Calculated properties

Crystal	Space group	Case	Functional	Atomic volume [Å³ per atom]	lab value
Pb2OTe	P-4m2, #115	-	rVV10	28	-
Pt3W	I4/mmm, #139	-	DFT-r2SCAN	15	-
WMoGe2Si2	Amm2	+1% biaxial strain in the (001) plane	PET-OMAD-S (machine-learned potential)	14	-
body-centered cubic Ti	-	-	GFN1-xTB (tight binding)	18	volume 17.68 Å³/atom (298 K, diffraction)